Calculations on chalcopyrite CdGeP₂ (-1% equibiaxial strain in (110)) with hybrid DFT (HSE06) yield an average volume per atom of 22.2 Å³ per atom. When unstrained CdGeP2 (I-42d) is measured, the volume is 22.15 Å³/atom (diffraction). With PBEsol+D3(BJ), we obtain for orthorhombic CBrN (space group Pmmn) (pressure: 8 GPa) an average volume per atom of 14.9 Å³ per atom.